Compound & Space group & System & Theory & Remark & Mean atomic volume [Å³ per atom] & observed \\
\hline
BaCuZnGa$_2$ & No. 119 & - & LDA & - & 19.9 & - \\
Ti$_6$GeSi & No. 187 & - & HSE06 & - & 15.5 & - \\
SrNbNO$_2$ & No. 99 & - & r²SCAN & - & 14.0 & - \\
CsAuTeSe2 & C2/c & - & PET-OMat-S (machine-learned potential) & - & 36.5 & - \\
CsNaCd$_2$Sb$_2$ & No. 164 & - & WC & - & 31.4 & - \\
Y$_4$Se$_3$SCl$_4$ & No. 42 & - & HSE06+D3(BJ) & - & 27.0 & - \\
Ti$_3$ReNi$_2$ & No. 123 & -1.5% uniaxial deformation along [100] & PBEsol & - & 13.6 & - \\
TaN & P-62m & - & r2SCAN+D3(BJ)+SOC & - & 11.2 & volume = 11.34 Å³/atom (diffraction) \\
V3Zn & P4/mmm & - & BEEF-vdW & - & 13.8 & - \\
Y2LuGaN & P4/mmm & - & PET-MAD-S 1.6 (machine-learned potential) & - & 20.8 & - \\
Hg3SeTe2 & I-4m2 & - & Stillinger-Weber (force field) & - & 31.8 & - \\
HfSeS & No. 10 & - & rVV10 & - & 24.3 & - \\
CuZn$_2$GaTe$_4$ & No. 121 & under biaxial strain of +1.6% in the (100) plane & AM05 & - & 28.0 & - \\
NbRh3 & Pm-3m & +1.5% biaxial strain in the (110) plane & PET-OMat-S (machine-learned potential) & - & 15.1 & unstrained NbRh3 (Pm-3m): volume = 14.34 Å³/atom (diffraction) \\
Mg$_5$ZnS$_2$Se$_2$Te$_2$ & No. 1 & - & HSE06 & - & 26.6 & - \\
TiAuZn2 & F-43m & - & SCAN+rVV10 & - & 14.9 & - \\
GaAl3As2PSb & Pm & - & HSE06 & - & 23.8 & - \\
B1 sodium fluoride & - & under biaxial strain of +1.5% in the (111) plane & PBEsol+D3 & - & 12.4 & unstrained NaF (Fm-3m): volume = 12.49 Å³/atom (341 K, diffraction) \\
Si$_3$Sn & No. 12 & - & GFN1-xTB (tight binding) & - & 24.0 & - \\
Li$_3$PTe$_4$ & No. 215 & - & r²SCAN & - & 39.4 & - \\
HfSc$_3$Ta$_4$Ga$_4$ & No. 107 & - & r²SCAN & - & 19.2 & - \\
wurtzite MgSe & P63mc & +1.5% biaxial strain in the (11-20) plane & r2SCAN+rVV10 & - & 26.4 & - \\
In$_4$BAs$_3$Sb$_2$ & No. 8 & - & HSE06 & - & 27.2 & - \\
Pd4Ni & I4/mmm & -2% uniaxial strain along [110] & MACE-MPA-0 (machine-learned potential) & - & 14.5 & - \\
HfTaC$_2$ & No. 166 & - & MACE-MPA-0 (machine-learned potential) & - & 11.7 & - \\
CaMgIn$_4$O$_8$ & No. 6 & - & SevenNet-0+D3(BJ) (machine-learned potential) & doubtful: it relaxed to a cell whose proportions differ from the given one's by over 8% & 13.8 & - \\
Mg$_3$BN$_3$ (magnesium boronitride) & No. 194 & - & r2SCANh & - & 12.3 & volume = 12.46 Å³/atom (diffraction) \\
Ba$_2$O$_8$IBr$_3$ & No. 5 & - & r²SCAN & - & 20.0 & - \\
Hf$_2$ZrSe$_5$Te & No. 8 & - & vdW-DF-cx & - & 25.8 & - \\
Nb4Ge3Sn & Pm & - & PBEsol & - & 18.7 & - \\
Ti$_6$Ga$_2$BC & No. 12 & - & HSE12 & - & 14.2 & - \\
La2YGa & P4/mmm & - & HSE12+SOC & - & 29.6 & - \\